Simulation summary

Crystal  Symmetry  Case  Functional  Remark  Result  experiment
CNNbTi  I-4m2  neutral nitrogen vacancy defect (next to 2 Nb and 4 Ti), 32-atom supercell  PBE+D2  -  density of states N(E) averaged over approximately EF ± 0.4 eV 0.358 states/eV per atom  -
MgO2Zn(11-20)  R3m  9.7 Å thin film  DFT (PBE)  -  E_vac − E_VBM 5.53 eV  -
GaNO4  I-4  germanium replacing gallium, 1 out of 4  SevenNet-l3i5 (machine-learned potential)  -  energy of substitution -0.27 eV  -
CdMgO3Zn  P3m1  -  MACE-MPA-0+D3(BJ) (machine-learned potential)  -  ΔEf -1.82 eV per atom  -
ZnSnCTe  R3m  (11-20) surface, 3.8 Å film  DFT (PBEsol)  -  calculated Eg^dir 1.456 eV  -
Li2O  Fm-3m  (111) surface, 13.4 Å film  vdW-DF-cx  -  E_vac − E_VBM 3.80 eV  -
Sc4AlN5  C2/m  -  DFT (PBE)  -  lowest q = 0 optical phonon frequency ν_opt (minus sign if imaginary) 191.0 cm^-1  -
HfN2W(11-20)  P-6m2  8.8 Å thin film  DFT (PBEsol)  -  density of states N(E) averaged over approximately EF ± 0.2 eV 0.468 states/eV per atom  -
Al2CuMg  Cmcm  gold replacing copper, 1 out of 8  DFT (PBE)  -  density of states N(E) averaged over approximately EF ± 0.4 eV 0.268 states/eV per atom  -
Cl9Cs3P2  P-3m1  -  SevenNet-0 (machine-learned potential)  -  ΔEf -1.27 eV per atom  -
AlInO3  R3c  -  DFT (LDA)  -  calculated electronic band gap 2.63 eV  -
aluminum arsenide (AlAs)  Cmc21  -  MACE-MPA-0 (machine-learned potential)  -  V/N 23.5 Å^3/atom  AlAs (F-43m): volume = 22.67 Å³/atom (diffraction)
C3Ge2  R3m  sheet, number of layers: 1  DFT (r2SCAN)  doubtful  vacuum work function 4.75 eV  -
TaTe4W  Cm  -  DFT (r2SCAN)  -  density of states N(E) averaged over approximately EF ± 0.2 eV 0.451 states/eV per atom  -
MnPt2Ni9  P2/m  neutral Ni vacancy (site 1 of 4), 24-atom cell  DFT (PBEsol)  -  density of states N(E) averaged over approximately EF ± 0.4 eV 1.356 states/eV per atom; spin polarisation near the Fermi level -35.16 %; net magnetic moment of the simulation cell (spin only) 18.41 Bohr magnetons; largest on-site spin moment 3.209 Bohr magnetons  -
N2PbSi  P3m1  -  PET-OMat-S+D3(BJ) (machine-learned potential)  -  V/N 14.9 Å^3/atom  -
Ge3MnNi2Pd3  Amm2  -  AM05  -  ΔEf -0.35 eV per atom  -
boron phosphide (BP)  -  germanium replacing boron in a sheet, 1 out of 16  optB86b-vdW  doubtful  CBM depth below vacuum 5.09 eV  -
HfTiN2  P4/mmm  (110) surface, 6.5 Å film  MACE-MPA-0 (machine-learned potential)  -  E_surf 1.34 J m⁻²  -
CdMgO4Zn2  Amm2  -  DFT (PBEsol)  -  K0 114 GPa  -
SnCrTe3  -  sheet  DFT (PBEsol)  -  largest on-site spin moment 2.804 Bohr magnetons  -
MoS4Se3TeW3  Pm  -  MACE-MPA-0+D3(BJ) (machine-learned potential)  -  ΔEf -0.70 eV per atom  -
KF  -  (001) film, about 14 Å thick, with Ag for the outermost K  DFT (LDA)  -  calculated Eg^dir 2.413 eV  -
triniobium octachloride (Nb3Cl8)  P-3m1  sheet, thickness of 3 layers  PBE+D3(BJ)  -  cleaving energy 0.30 J m⁻²  -